Calculated properties

Formula & Symmetry & System & Theory & Remark & Result & measured \\
\hline
MnPd2Al4 & R-3m & spins alternating (10-11) planes & HSE06 hybrid DFT & - & density of states within about 0.4 eV of the Fermi energy 0.276 states/eV per atom; largest local spin magnetic moment μ_spin 3.789 μB & - \\
Pt7ZrCa2P3 & No. 119 & - & DFT (PBEsol) & - & formation energy from the elements -1.1 eV/atom & - \\
Fe2TeSeS2 & No. 6 & +3% biaxial strain parallel to (100) & r2SCAN meta-GGA & - & longest Se bond length in the first coordination shell 2.588 Å; lattice strain perpendicular to the (100) planes -1.668 % & - \\
GaNaGeO4 & No. 82 & - & r2SCAN meta-GGA & - & atomic volume 14 A^3/atom & - \\
SnKAs & No. 186 & -1% biaxial strain parallel to (10-10) & SCAN & - & atomic volume 31 A^3/atom & unstrained SnKAs (P63mc): volume 31.13 Å³/atom (diffraction) \\
TiSr3GeO7 & No. 107 & - & MACE-MPA-0+D3(BJ) (machine-learned potential) & without LO-TO splitting & highest Γ-point phonon frequency 661 cm^-1 & - \\
Ni2Nb5 & No. 139 & same cell size and shape as Nb5Pd2 & r2SCAN meta-GGA & - & density of states within about 0.2 eV of the Fermi energy 1.060 states/eV per atom; GH 34.57 GPa; Young's modulus (Voigt–Reuss–Hill average) 95.70 GPa; elastic stiffness c11 189.8 GPa; elastic stiffness c12 123.0 GPa; elastic stiffness c13 101.1 GPa & - \\
CdGeTeO6 & P312 & - & r2SCAN meta-GGA & - & unit-cell parameter a 5.054 Å; lattice parameter c 4.883 Å; density 6.282 g/cc; mean nearest-neighbor separation 1.953 Å & - \\
PtPd2Co2 & No. 107 & - & PET-OMat-S (machine-learned potential) & - & elastic stiffness c44 92.40 GPa; polycrystalline Poisson's ratio ν (Hill average) 0.323; longitudinal wave speed cL in a polycrystal 4.714 km s⁻¹; transverse wave speed cT in a polycrystalline solid 2.409 km s⁻¹; elastic-constant Debye temperature TD 336.0 K & - \\
Co4Ir & No. 12 & - & r2SCAN meta-GGA & - & density of states within about 0.2 eV of the Fermi energy 0.936 states/eV per atom; spin polarization near the Fermi level -58.47 %; largest local spin magnetic moment μ_spin 1.906 μB & - \\
aluminum antimonide & No. 8 & - & PBEsol+D3(BJ) & doubtful & density of states within about 0.2 eV of the Fermi energy 0.311 states/eV per atom & - \\
ZrHf2GeO8 & No. 111 & - & DFT (PBEsol) & - & formation energy from the elements -3.2 eV/atom & - \\